Calculated properties

## HfTa2Fe3 [P4/mmm], in the NbTa2Fe3 lattice
hybrid DFT (HSE06) results
magnetic moment per atom: 0.55 μB per atom

## YFe3 [R-3m]
DFT (r2SCAN) results
magnetic moment per atom: 1.63 μB per atom
experiment: net moment = 1.22 μB/atom (at a low temperature)

## Hf2FeIn [P4/mmm]
PBEsol+SOC results
magnetic moment per atom: 0.17 μB per atom

## MnCo5Ga4 [P4/mmm]
optB86b-vdW results
magnetic moment per atom: 0.47 μB per atom

## Nb3Co3Cu4 [P3m1]
optPBE-vdW results
magnetic moment per atom: 0.43 μB per atom

## Fe2CoNi4 [Imm2]
HISS results
magnetic moment per atom: 1.58 μB per atom

## Ti4MnCu3 [P4/mmm]
DFT-LDA results
magnetic moment per atom: 0.00 μB per atom

## W2CoPt2Ni [P4mm], on the lattice of Fe2CoPt2Ni
DFT (r2SCAN) results
magnetic moment per atom: 0.38 μB per atom